With LAK, we obtain for PdIn2 [I4/mcm, no. 140] an energy of formation of -0.38 eV/atom. Calculations on Lu3InS2O4 [P1, no. 1] with DFT-PBEsol yield an energy of formation of -2.52 eV/atom. With DFT-r2SCAN, we obtain for In2Al6AsPSb6 [Cm] an energy of formation of -0.29 eV/atom. With MS-PBEl, we obtain for Pt3Sn4 [C2/m, no. 12] (remark: doubtful: it includes the strain energy of another functional's geometry) an energy of formation of -0.52 eV/atom. With DFT (LDA), we obtain for WPd5Pt3 [Imm2, no. 44] (remark: doubtful: it includes the strain energy of another functional's geometry) an energy of formation of -0.18 eV/atom. Calculations on Ti4Co4Cu4Ga2AlIn [I-42m, no. 121] with DFT-PBEsol yield an energy of formation of -0.34 eV/atom. With DFT-PBEsol, we obtain for Sc8Mg3ZnGa4 [Pm-3m] an energy of formation of -0.41 eV/atom. Calculations on MgAsTe2Br [C2/m, no. 12] with r²SCAN+rVV10 (remark: doubtful: it includes the strain energy of another functional's geometry) yield an energy of formation of -0.69 eV/atom. Calculations on Sr3Pd2Ge4 [C2/m] with DFT-HSE06 (remark: doubtful: it includes the strain energy of another functional's geometry) yield an energy of formation of -0.74 eV/atom. With SOGGA11, we obtain for Ti2Ni [Fd-3m, no. 227] an energy of formation of -0.28 eV/atom. In the lab, it shows a formation enthalpy of -75.8 kJ/mol (give or take 0.018, by solution calorimetry). Calculations on BaAs3 [P21/c] with SevenNet-0 (machine-learned potential) yield an energy of formation of -0.63 eV/atom. Calculations on ZnInSiN3 [Cc, no. 9] with DFT-r2SCAN yield an energy of formation of -0.62 eV/atom.